Simulation summary

Formula  Symmetry  Case  Method  Result  measured
HfCrB4  Cmmm  -  r²SCAN  mass density 8.53 g cm⁻³; energy relative to competing phases 22 meV/atom; cohesive energy per atom 6.46 eV per atom; DOS at E$_F$ 0.24 per eV per atom  -
PbW17Se36  P-6m2  -  r2SCAN+rVV10  enthalpy of formation -0.52 eV per atom  -
trichromium dicarbide  Cmcm  -  PBEsol  bulk modulus K 337 GPa  Cr3C2 (Pnma): bulk modulus = 319 GPa (polycrystal, ultrasonic interferometry)
Mn$_3$As  Cmcm  double counting: fixed, kelvin: 600  r2SCAN+DMFT at 600 K with a fixed double counting, paramagnetic  energy gap from paramagnetic DMFT 0.0 eV; maximum single-axis long-lived local moment of the paramagnetic phase from DMFT 3.67 μ_B; largest DMFT instantaneous on-site magnetic moment (z component) 3.80 μ_B  -
Zn$_5$Al$_2$S$_8$  I$\bar{4}$m2  -  r²SCAN  enthalpy of formation -1.06 eV per atom  -
BiAuO2  P21/m  -  r²SCAN  calculated smallest valence-to-conduction band separation at the same k-point 1.90 eV  -
MgMnAlO4  Imma  -  r²SCAN  mass density 4.01 g cm⁻³; energy relative to competing phases 30 meV/atom; cohesive energy per atom 5.62 eV per atom  -
La$_5$Pt$_4$  C2/m  -  r²SCAN  magnetic moment per atom 0.00 μB/atom  -